Formula & Theory & Cell parameter a [Å] & Unit-cell parameter b [Å] & Cell length c [Å] & Mass per unit volume [g/cm3] & Average distance from each atom to its closest neighbor [Å] & ∠(a, c) of the conventional cell [degrees] & experiment \\
\hline
double perovskite LiLa$_{2}$NbO$_{6}$ & HSE06 & 5.602 & 5.797 & 9.682 & 6.106 & 2.076 & 125.0 & a = 5.603, b = 5.763 Å (3.5 K, neutron powder diffraction, on the paper's own axes) \\